Calculated properties

At the PET-OMat-S (machine-learned potential) level, NbTi₃Si₄ in Pmmm shows a lowest zone-center optical phonon frequency (negative if imaginary) of -28.16 cm-1.
At the r²SCANh level, Hf₂ZrS₃Se₃ in P3m1 (-0.75% biaxial strain in the (0001) plane) shows a theoretical minimum direct band gap of 1.846 eV.
At the PET-OMat-S (machine-learned potential) level, Si5GeP8 in Pm shows a lowest zone-center optical phonon frequency (negative if imaginary) of -141.6 cm-1.
At the r²SCAN+D3(BJ)-ATM level, baddeleyite-type TiO2 in P21/c shows a cell volume per atom of 9.6 Å³/atom. When it is measured, the volume is 8.68 Å³/atom (diffraction).
According to rSCAN, zinc-blende InP in F4̄3m (+2.4% uniaxial strain along [001]) has a cell volume per atom of 25.8 Å³/atom. In the lab, unstrained InP (F-43m) shows a volume of 25.41 Å³/atom (diffraction).
According to GGA-PBE, In₄NAs₃ in Pmm2 (-1% biaxial strain in the (010) plane) has an average DOS within approximately ±0.2 eV of the Fermi level of 0.045 states/eV per atom.
According to GGA-PBE, Co₂TiWO₈ in Amm2 (remark: not the ground state) has a cell volume per atom of 13.2 Å³/atom.
At the GGA-PBEsol level, Pb4SnS5 in I4/mmm (on the lattice of Pb4SnSe5) shows a nearest-neighbor distance averaged over all atoms of 2.966 angstrom and an average distance from the S site to its 6 nearest neighbors of 3.036 angstrom.